BiSbAs<sub>2</sub> (R3m, #160)
functional: rVV10
mean atomic volume: 30.0 A^3/atom

Mg<sub>2</sub>PbSe<sub>2</sub>S (C2/m, #12)
functional: HSE06
mean atomic volume: 22.3 A^3/atom

BaCa<sub>2</sub>S<sub>3</sub> (Immm, #71)
functional: PET-OMat-S (machine-learned potential)
mean atomic volume: 26.9 A^3/atom

SrTiF6 (R-3m)
functional: rev-vdW-DF2
mean atomic volume: 13.2 A^3/atom

W<sub>2</sub>GaP (P4mm, #99)
functional: HSEsol
mean atomic volume: 14.2 A^3/atom

Mg2CdZnO4 (P4mm), -1.5% biaxial strain in the (001) plane
functional: MACE-MPA-0+D3(BJ) (machine-learned potential)
mean atomic volume: 10.7 A^3/atom

W<sub>8</sub>Hg (I4/mmm, #139), +2.4% [001] uniaxial strain
functional: HISS
mean atomic volume: 16.3 A^3/atom

Cu<sub>4</sub>As (I4/m, #87), -1.2% [110] uniaxial strain
functional: HSE06
mean atomic volume: 12.9 A^3/atom

CdHg<sub>2</sub>Zn<sub>2</sub>S<sub>5</sub> (I-4m2, #119)
functional: MACE-MPA-0 (machine-learned potential)
mean atomic volume: 24.0 A^3/atom

orthorhombic perovskite MgTiO3 (Pnma)
functional: PBEsol
mean atomic volume: 9.8 A^3/atom
expt.: MgTiO3 (R-3): volume 10.25 Å³/atom (diffraction)

ordered Mg<sub>0.8</sub>Zn<sub>0.2</sub>Te (I-4m2, #119)
functional: r2SCAN
mean atomic volume: 32.7 A^3/atom

rock-salt PbTe (Fm-3m), +0.75% uniaxial strain along [110]
functional: PET-OMat-S (machine-learned potential)
mean atomic volume: 35.6 A^3/atom
expt.: unstrained PbTe (Fm-3m): volume 33.61 Å³/atom (298 K, diffraction)

Sn<sub>4</sub>S<sub>2</sub>SeTe (C2/m, #12)
functional: PBEsol
mean atomic volume: 26.0 A^3/atom

K<sub>2</sub>H<sub>2</sub>S (C2/c, #15)
functional: HSE06
mean atomic volume: 20.9 A^3/atom

SrCaAl2 (Amm2)
functional: HSE06
mean atomic volume: 30.3 A^3/atom

La2ZrTaGe2 (Immm)
functional: optB88-vdW
mean atomic volume: 24.4 A^3/atom

Al<sub>3</sub>ScO<sub>6</sub> (R-3, #148)
functional: MACE-MPA-0 (machine-learned potential)
mean atomic volume: 9.9 A^3/atom

HgZn<sub>3</sub>SeTe<sub>3</sub> (P3m1, #156)
functional: B1WC
mean atomic volume: 27.9 A^3/atom

ZnAl<sub>2</sub>S<sub>4</sub> (R-3m, #166)
functional: vdW-DF3-opt2
mean atomic volume: 20.1 A^3/atom
expt.: ZnAl2S4 (Fd-3m): volume 17.88 Å³/atom (diffraction)

Ca<sub>2</sub>Cl<sub>3</sub>F (Pmn2<sub>1</sub>, #31)
functional: PBEsol
mean atomic volume: 20.7 A^3/atom

Nb<sub>2</sub>PtNi (Cmmm, #65)
functional: LDA
mean atomic volume: 14.6 A^3/atom

bct Si (I4/mmm, #139)
functional: SCC-DFTB (tight binding)
mean atomic volume: 21.6 A^3/atom
expt.: Si (Fd-3m): volume 20.02 Å³/atom (300 K, diffraction)

SrRu<sub>2</sub>SiP (I4mm, #107)
functional: LAK
mean atomic volume: 18.5 A^3/atom

WIr<sub>2</sub>In (P4/mmm, #123)
functional: HSE06
mean atomic volume: 15.7 A^3/atom

NbSn (P2<sub>1</sub>3, #198)
functional: r2SCAN
mean atomic volume: 20.2 A^3/atom

thortveitite (Sc2Si2O7) (C2/m)
functional: AM05
mean atomic volume: 11.6 A^3/atom
expt.: volume 11.47 Å³/atom (diffraction)

AgCNS (R3m, #160)
functional: PBEsol
mean atomic volume: 21.6 A^3/atom
expt.: AgCNS (C2/c): volume 17.71 Å³/atom (diffraction)

AgAuS (P2<sub>1</sub>/m, #11), (100) in-plane biaxial strain of +2%
functional: HSE06+D3(BJ)
mean atomic volume: 21.4 A^3/atom

Ti<sub>4</sub>GaAlN<sub>2</sub> (P-6m2, #187)
functional: HSE06
mean atomic volume: 12.8 A^3/atom

La<sub>2</sub>AuAg<sub>3</sub> (Pmm2, #25)
functional: HSE03
mean atomic volume: 25.1 A^3/atom

GaSc<sub>2</sub>In<sub>3</sub>N<sub>6</sub> (P3m1, #156)
functional: r²SCAN+rVV10
mean atomic volume: 11.6 A^3/atom

kesterite-type CZGeS, +1.5% biaxial strain in the (110) plane
functional: PBEsol
mean atomic volume: 18.5 A^3/atom